Computed values

* MgCaK2F6 [Fm-3m]: LDA average electron effective mass 0.53 m₀
* ordered Zr0.75Ti0.25N [Pm-3m]: PBEsol V/N 11 A^3/atom
* 2H-SnS2, at 4.5 GPa: LDA computed band gap 0.6 eV [expt.: SnS2 (P-3m1) at ambient pressure: band gap = 2.34 eV (indirect absorption edge at 5-300 K)]
* zincblende ZnS, (001) in-plane biaxial strain of +3%: PBEsol hole eff. mass (directional harmonic avg.) 0.347 m₀, energy relative to the unstrained structure 9.104 meV per atom, average in-plane stress (σxx + σyy)/2 (tensile > 0) 2.550 GPa [expt.: unstrained ZnS (zincblende, F-43m): hole mass = 0.59 m_e (300 K)]